1. tetragonal osmium oxide (OsO2) (P42/mnm, No. 136): r2SCAN meta-GGA volume 10.6 Å³ per atom; vs expt.: volume 10.75 Å³/atom (diffraction)
2. stannite-type Cu2HgGeS4: HSE06 hybrid DFT formation energy -0.41 eV per atom
3. rhombohedral WTe7S16 (R-3m, No. 166): HSE06+D3 magnetic moment 0.08 μB per atom
4. rhombohedral strontium zirconium nitride (SrZrN2) (R-3m, No. 166): r2SCAN meta-GGA density 5.89 g/cm³, energy above competing phases -85 meV/atom, cohesive energy 5.83 eV/atom